HSE06 predicts that CsF3Na2 in Immm, No. 71 has a calculated energy band gap of 7.78 eV. RS-DDH predicts that 2H-gallium phosphide has a calculated energy band gap of 2.09 eV. Experimentally, GaP (P63mc) has a band gap of 2.19 eV (nanostructure, film, 10 K, photoluminescence excitation). PBEsol gives BaMgO8S2 in R-3, No. 148 (-1.2% (10-10) biaxial strain) a lowest optical-branch frequency at the BZ center (negative for an imaginary mode) of 96.37 cm-1, an ε∞ (isotropic average) of 2.829 and an isotropically averaged refractive index n(λ → ∞) of 1.682. LDA predicts that F6LaPbRb in P3, No. 143 (using the CsLaPbF6 cell parameters) has a calculated energy band gap of 4.96 eV. r2SCAN predicts that ordered Sc0.5Al0.5N in P-4m2, No. 115 (+2% (110) biaxial strain) has a calculated energy band gap of 2.56 eV. rev-vdW-DF2 gives Ta2IrCo5 in Amm2 a formation enthalpy of -0.33 eV per atom. PET-MAD-S 1.6 (machine-learned potential) gives F6GeLiNa in P312, No. 149 an incompressibility of 39 GPa. HSE06 gives ordered Ba0.5Sr0.5MoO4 in Pm, No. 6 a cell volume per atom of 16.8 Å3/atom. rVV10 gives Si2Te in Cmcm, No. 63 a cell volume per atom of 26.4 Å3/atom. PBEsol predicts that AgPdTi2 in P4/mmm, No. 123 (remark: without LO-TO splitting) has a highest-frequency Γ mode without LO–TO splitting of 236 cm-1. r²SCAN+D3(BJ)-ATM predicts that LaCO3F in P-62m has a formation enthalpy of -2.97 eV per atom. r2SCAN predicts that BaLi4N2 in I4_1/amd, No. 141 has a hole eff. mass (directional harmonic avg.) of 2.068 m_0.